r2SCAN+D4 gives CdSiTe3 (space group P-31m) a calculated E_g of 0.0 eV.
r2SCAN+rVV10 gives InGaTeSe (space group R3m) a calculated E_g of 0.9 eV.
DD-r2SCANH with spin-orbit coupling gives Pb2SiS4 (space group Fddd) a calculated E_g of 2.2 eV.
r2SCAN predicts that CuTa3O8 (space group Ibam) has a calculated E_g of 1.4 eV.
DD-RSH-CAM with spin-orbit coupling predicts that GeSi7C8 (space group Pmm2) has a calculated E_g of 2.4 eV.
PBEsol predicts that Sr5Rh2Pd2Ge4H5F (space group I-4m2) has a calculated E_g of 0.0 eV.
HSEsol gives LaAlN2 (space group P2_1/c) a calculated E_g of 3.5 eV.
HSE06 predicts that HfW2O8 (space group P-3m1) has a calculated E_g of 5.2 eV.
r2SCAN gives Sc2AsS (space group P4/mmm) a calculated E_g of 0.0 eV.
HSE06 predicts that Ba2AuSb (space group Fm-3m) has a calculated E_g of 1.0 eV.
HSE06 predicts that KNaSb2O6 (space group R-3) has a calculated E_g of 4.7 eV.
HSE06 predicts that Be3SiAs2Po2 (space group P-4m2) has a calculated E_g of 0.9 eV.
HSEsol predicts that KUS3 (space group Pnma) has a calculated E_g of 1.8 eV.
r2SCANh predicts that LiMgTiNbO6 (space group R3) has a calculated E_g of 5.2 eV.
HSE06 predicts that GeSiAs2 (space group R3m) has a calculated E_g of 0.6 eV.
HSE06 predicts that HfAlCN (space group P3m1) has a calculated E_g of 1.6 eV.
HSE06 predicts that PH7ClF3 (space group P1) has a calculated E_g of 6.5 eV.
PBEsol predicts that Fr2GeO3 (space group Cmce) has a calculated E_g of 2.4 eV.
HSE06 predicts that Zn3(PO4)2 (space group C2/c) has a calculated E_g of 5.5 eV.
r2SCAN+rVV10 predicts that HgGa2S2 (space group P-3m1) has a calculated E_g of 0.2 eV.
HSE06 gives CdZnSe2 (space group I-42d) a calculated E_g of 1.9 eV. Experiment gives CdZnSe2 (alloy, F-43m) a band gap of 2.1 eV (experimental value quoted from Adachi's 2009 compilation).
PBEsol gives Hf3TiO8 (space group P-43m) a calculated E_g of 3.5 eV.
r2SCAN+rVV10 predicts that Sr2TiGeO6 (space group P4/mmm) has a calculated E_g of 2.2 eV.
HSE06 predicts that Cu2BeSiSe4 (space group I-42m) has a calculated E_g of 1.7 eV.
HSE06 gives Mg5ZrTa2N8 (space group Cm) a calculated E_g of 4.0 eV.
DD-r2SCANH with spin-orbit coupling gives Tl2Sn2TeS4 (space group C2/c) a calculated E_g of 2.1 eV.
HSE06 gives CdGeAsP (space group I2_12_12_1) a calculated E_g of 1.1 eV.
HSE06 predicts that La2Bi2Ti3O12 (space group I4/mmm) has a calculated E_g of 3.7 eV.
HSE06 predicts that BaGeTeO6 (space group P312) has a calculated E_g of 5.0 eV.
r2SCAN gives CsCu3S2 (space group P-3m1) a calculated E_g of 1.8 eV.
r2SCAN+rVV10 predicts that Na2SnGeI3Br3 (space group P2_1/m) has a calculated E_g of 2.8 eV.
HSE06 predicts that BiSiSe3 (space group R-3) has a calculated E_g of 1.3 eV.